When a (101̄10)-oriented rhombohedral TlTbSe₂ surface (R3̄m, #166) (Se-terminated, with TlTb beneath, from the bulk band edges) is calculated with HSE06 (remark: 4f levels left out), the ionization potential (IP) is 4.58 eV.

When the (101̄1) face of nowackiite (Cu₆Zn₃As₄S₁₂) (Zn-terminated, with As (out of AsS), S (out of ZnS) and AsS beneath, from the bulk band edges) is calculated with r2SCAN, the ionization potential (IP) is 4.75 eV.

When a (001)-oriented tetragonal Ba₂CuWO₆ surface (I4/mmm, #139) (terminated by half a plane of Ba, with O beneath, from the bulk band edges) is calculated with r2SCAN, the ionization potential (IP) is 3.22 eV.

We ran r²SCAN+rVV10 on a (111)-oriented beta-SnSe surface (SnSe-terminated, with SnSe beneath, from the bulk band edges) and found that its ionization potential (IP) is 4.59 eV. In experiments on SnSe (orthorhombic (GeS-type, Pnma)), the ionisation energy is 4.92 eV ((100) face, XPS secondary cut-off).